First-principles data

ordered PbS$_{0.625}$Se$_{0.375}$ (space group P2/m), bromine incorporated on the selenium sublattice (Br$_\text{Se}$) (site 1 of 2), 1 of 6 replaced; PET-OMat-S (machine-learned potential); substitution energy: -0.18 eV
Al$_4$In$_3$MgSr$_2$ (space group P$\bar{4}$m2), tin incorporated on the aluminum sublattice (Sn$_\text{Al}$) (site 1 of 3), 1 of 16 replaced; TM (remark: doubtful: it includes the strain energy of another functional's geometry); substitution energy: -0.14 eV
LaMgSi$_2$ (space group I4$_1$/amd); HSE06; density of states within about 0.4 eV of the Fermi level: 0.202 states/eV per atom
rocksalt GaP (space group Fm$\bar{3}$m); GFN1-xTB (tight binding); volume: 18.6 Å³ per atom; vs experimental value: GaP (F-43m): volume = 20.24 Å³/atom (diffraction)
CsCrSe2 (space group R-3m), neutral Cs vacancy, 52-atom cell; r²SCAN; net spin moment of the cell: 38 μB; largest spin moment on one atom: 3.185 μB
Ba$_4$O$_6$Pt (space group R$\bar{3}$c), indium incorporated on the platinum sublattice (In$_\text{Pt}$), 1 of 4 replaced; r²SCAN+rVV10; substitution energy: -1.45 eV
h-InO$_3$Y, ruthenium incorporated on the indium sublattice (Ru$_\text{In}$), 1 of 6 replaced; r²SCAN+D3(BJ)-ATM (remark: doubtful: it includes the strain energy of another functional's geometry); substitution energy: 3.49 eV
Pt$_2$S$_2$Te$_4$Zr (space group P3m1), phosphorus incorporated on the sulfur sublattice (P$_\text{S}$) (site 2 of 2), 1 of 8 replaced; r²SCAN+rVV10; lattice constant a: 3.850 Å; lattice constant c: 16.93 Å; mean distance from the doped site to its 3 nearest neighbours: 2.467 Å; change in volume per atom: -0.641 %